Calculations on orthorhombic GeO2 in Ibam, #72 (under 6 GPa pressure) with PBEsol+D3(BJ) yield a lowest optical phonon at the zone centre (negative if imaginary) of 141.0 cm⁻¹.
As measured, WS2 (P63/mmc) at ambient pressure has a thermal conductivity of 53 W/(m K) (bilayer), a thermal conductivity of 124 W/(m K) (in the basal plane, 295 K) and a thermal conductivity of 2.9 W/(m K) (along c, 295 K, frequency-domain thermoreflectance). With rev-vdW-DF2, we obtain for 2H-WS2 in P63/mmc (at 4 GPa) a lowest optical phonon at the zone centre (negative if imaginary) of 37.28 cm⁻¹, a mean lattice thermal conductivity at 300 K of 128.4 W/(m K), a lattice thermal conductivity across the c axis at 300 K of 187.2 W/(m K), a lattice thermal conductivity along the c axis at 300 K of 10.62 W/(m K) and a mean lattice thermal conductivity at 300 K with a single isotope of each element of 183.3 W/(m K).
With SevenNet-0 (machine-learned potential), we obtain for rhombohedral LiSmS2 in R-3m, #166 (shear strain of +1.12% between the [0001] and [11-20] directions) a lowest optical phonon at the zone centre (negative if imaginary) of 72.62 cm⁻¹.
Calculations on monoclinic CdHg2TeSSe in P21, #4 with PET-MAD-S 1.6 (machine-learned potential) yield a lowest optical phonon at the zone centre (negative if imaginary) of 19.24 cm⁻¹.
Calculations on hcp Cd in P63/mmc, #194 (under 3 GPa pressure) with SOGGA yield a lowest optical phonon at the zone centre (negative if imaginary) of 49.19 cm⁻¹.
Calculations on hexagonal W4C2SiGe in P-6m2, #187 with PET-OMat-S (machine-learned potential) yield a lowest optical phonon at the zone centre (negative if imaginary) of 55.99 cm⁻¹.
Calculations on tetragonal FrInO2 in I-42d, #122 (+1% axial strain in the [100] direction) with DFT-PBEsol yield a lowest optical phonon at the zone centre (negative if imaginary) of 57.51 cm⁻¹, a mean electronic relative permittivity of 4.227 and a long-wavelength refractive index (mean over directions) of 2.056.
With PET-OMat-S (machine-learned potential), we obtain for monoclinic Nb3W2Mo in P2/m, #10 (+1.5% axial strain in the [001] direction) a lowest optical phonon at the zone centre (negative if imaginary) of 101.3 cm⁻¹.
With DFT-r2SCAN, we obtain for monoclinic Ca4As2ClBr in P2/m, #10 a lowest optical phonon at the zone centre (negative if imaginary) of 58.92 cm⁻¹.
With DFT-HSE06, we obtain for monoclinic Cs2AuAlH6 in Cm, #8 a lowest optical phonon at the zone centre (negative if imaginary) of 31.82 cm⁻¹.
With DFT-PBEsol, we obtain for tetragonal Mn2AlGe in I4mm, #107 (-1% axial strain in the [110] direction) a lowest optical phonon at the zone centre (negative if imaginary) of 110.9 cm⁻¹.
Calculations on tetragonal Ba2P in I41/amd, #141 with MACE-MPA-0 (machine-learned potential) yield a lowest optical phonon at the zone centre (negative if imaginary) of 39.78 cm⁻¹.
With DFT-PBEsol, we obtain for SrAu2As2 in I4/mmm a lowest optical phonon at the zone centre (negative if imaginary) of 28.09 cm⁻¹.
Calculations on trigonal CuLuSe2 in P3m1, #156 (at the lattice parameters of CuGaSe2) with PET-MAD-S 1.6 (machine-learned potential) yield a lowest optical phonon at the zone centre (negative if imaginary) of 50.41 cm⁻¹.
With DFT-PBEsol, we obtain for purple plague (AuAl2) (-1.5% biaxial strain parallel to (111)) a lowest optical phonon at the zone centre (negative if imaginary) of 233.4 cm⁻¹.
Calculations on rhombohedral Cd2Mg2SeTe3 in R3m, #160 with DFT-PBEsol yield a lowest optical phonon at the zone centre (negative if imaginary) of 24.72 cm⁻¹.